r²SCAN gives ordered MgS0.5Te0.5 (P3m1) a static dielectric constant of 7.3.
In the lab, NaBr (Fm-3m) shows a static permittivity of 6.4 (table mostly at 300 K). GGA-PBE gives rock-salt sodium bromide (Fm-3m) a static dielectric constant of 7.1.
r²SCAN predicts that CaMg2AsN (C2/m) (remark: doubtful) has a static dielectric constant of 10.1.
GGA-PBEsol predicts that Na2H6SeSO10 (P1) has a static dielectric constant of 5.6.
When ZnTe (F-43m) is measured, the static permittivity is 9.7. GGA-PBE predicts that zinc-blende ZnTe (remark: doubtful) has a static dielectric constant of 12.2.
Experimentally, AlAs (F-43m) has a static permittivity of 10.1 (zincblende, 300 K). GGA-PBE gives zinc-blende AlAs (F-43m) a static dielectric constant of 11.6.
GGA-PBE gives Al3PN2 (Cmc21) a static dielectric constant of 12.1.
When BeO (P63mc) is measured, the static permittivity is 6.9 (ceramic, 97% BeO). GGA-PBE predicts that wurtzite beryllium monoxide has a static dielectric constant of 7.3.
r²SCAN gives AuCl (aurous chloride) (I41/amd) a static dielectric constant of 5.1.
When MgTiO3 (R-3) is measured, the static permittivity is 17 (ceramic, at 1 MHz). DFT-LDA predicts that ilmenite-type magnesium titanium trioxide has a static dielectric constant of 17.7.
GGA-PBE predicts that ordered Cs0.5Rb1.5PtCl6 (P-4m2) has a static dielectric constant of 7.0.
GGA-PBE predicts that ordered Sc0.5Al0.5N (C2/m) has a static dielectric constant of 50.8.
GGA-PBEsol gives ordered Mg0.8Zn0.2O (I4/mmm) a static dielectric constant of 12.1.
GGA-PBEsol gives ordered Ga0.5Al0.5N (R-3m) a static dielectric constant of 30.1.
Measurements on AlP (F-43m) find a static permittivity of 9.8 (300 K). GGA-PBE gives B3 aluminum monophosphide a static dielectric constant of 10.4.
GGA-PBE predicts that ordered Ba0.5Sr0.5Zr0.5Ti0.5O3 (F-43m) has a static dielectric constant of 333.6.
GGA-PBEsol predicts that SnGe2Si9 (Cm) (remark: doubtful) has a static dielectric constant of 14.6.
When MgGeO3 (Pbca) is measured, the static permittivity is 6.8 (polycrystal, microwave dielectric measurement). GGA-PBE gives MgGeO3 (magnesium metagermanate) (R32) a static dielectric constant of 12.2.
Experiment gives SrSe (Fm-3m) a static permittivity of 8.5. GGA-PBEsol predicts that NaCl-type strontium monoselenide has a static dielectric constant of 11.5.
r2SCAN+D3(BJ)-ATM predicts that sulvanite copper niobium selenide (P-43m) has a static dielectric constant of 7.4.
GGA-PBEsol predicts that InGaO3 (R32) has a static dielectric constant of 14.6.
PBE+D3(BJ) gives Ti3F6Br4Cl2 (C2/m) (remark: doubtful) a static dielectric constant of 18.1.
GGA-PBE gives ordered Na0.5Li0.5GeSiN3 (Cm) a static dielectric constant of 10.1.
GGA-PBEsol gives ordered AcOBr0.25Cl0.75 (I4mm) a static dielectric constant of 13.9.
DFT-LDA gives Mg2CdZn3Se6 (P31m) a static dielectric constant of 9.2.
GGA-PBE predicts that ordered Cd0.25Zn0.75Se (P-43m) (remark: doubtful) has a static dielectric constant of 11.6.
GGA-PBE gives MgBe3O4 (Cm) a static dielectric constant of 9.2.
Measurements on GaN (P63mc) find a static permittivity of 9 (300 K). GGA-PBE gives wurtzite gallium mononitride a static dielectric constant of 10.9.
PBE+D3 gives ordered Cs0.25Rb0.75H (Pm-3m) a static dielectric constant of 10.2.
GGA-PBE predicts that ordered Rb0.5Na0.5HO (Pm) has a static dielectric constant of 11.7.
In the lab, SiO2 (amorphous, vitreous silica) shows a static permittivity of 4. r2SCAN+D3(BJ)-ATM predicts that SiO2 (silicon(IV) oxide) (P1) has a static dielectric constant of 3.3.
Experimentally, SrHf0.5Ti0.5O3 (alloy) has a static permittivity of 62.8 (epitaxial film, grown at 750 °C). GGA-PBEsol gives ordered SrHf0.5Ti0.5O3 (I4/m) a static dielectric constant of 57.7.